{"compound": "PbTa2O6", "space_group": "P4/mmm", "method": "LDA", "average volume per atom [Å3/atom]": 13.5}
{"compound": "Ba2SnPbO6", "space_group": "R3", "method": "r2SCAN", "average volume per atom [Å3/atom]": 16.8}
{"compound": "fcc Al", "system": "ε_[111] = -2.4%, uniaxial", "method": "PET-OMat-S (machine-learned potential)", "average volume per atom [Å3/atom]": 16.3, "experiment": "unstrained Al (Fm-3m): volume = 16.60 Å³/atom (diffraction)"}
{"compound": "Mo3P", "space_group": "Pm-3n", "method": "HSE06", "average volume per atom [Å3/atom]": 14.0, "experiment": "Mo3P (I-42m): volume = 14.46 Å³/atom (173 K, diffraction)"}
{"compound": "Mg2Zn3O5", "space_group": "I-4m2", "system": "at 3 GPa", "method": "r2SCAN", "average volume per atom [Å3/atom]": 11.6}
{"compound": "Ta4Nb3", "space_group": "P6/mmm", "method": "PET-OMat-S (machine-learned potential)", "average volume per atom [Å3/atom]": 18.7}
{"compound": "Ti4ZnInO2", "space_group": "P-6m2", "system": "(10-10) biaxial strain, ε = +2.4%", "method": "r²SCAN+D3(BJ)-ATM+SOC", "average volume per atom [Å3/atom]": 13.8}
{"compound": "Bi2Si2O7", "space_group": "C2/m", "method": "PBEsol+D3(BJ)", "average volume per atom [Å3/atom]": 13.6}
{"compound": "ZnLaPt", "space_group": "P4/nmm", "method": "PBEsol", "average volume per atom [Å3/atom]": 21.2}
{"compound": "YIrPO", "space_group": "P4/nmm", "method": "rSCAN", "average volume per atom [Å3/atom]": 15.6}
{"compound": "BaCa", "space_group": "P4/mmm", "method": "r2SCAN", "average volume per atom [Å3/atom]": 54.6}
{"compound": "SnPbSeTe", "space_group": "Pmc21", "method": "rVV10", "average volume per atom [Å3/atom]": 32.3}
{"compound": "Cs5AuI4", "space_group": "I4/mmm", "method": "PET-MAD-S 1.6+D3(BJ) (machine-learned potential)", "average volume per atom [Å3/atom]": 54.7}
{"compound": "SrPdRhGe2", "space_group": "I-4m2", "method": "PET-OMat-S (machine-learned potential)", "average volume per atom [Å3/atom]": 19.9}
{"compound": "Li2LuO6I", "space_group": "R-3", "system": "at 8 GPa", "method": "revTPSS", "average volume per atom [Å3/atom]": 10.4}
{"compound": "LaPdBi2", "space_group": "P4/nmm", "method": "r2SCAN", "average volume per atom [Å3/atom]": 27.6}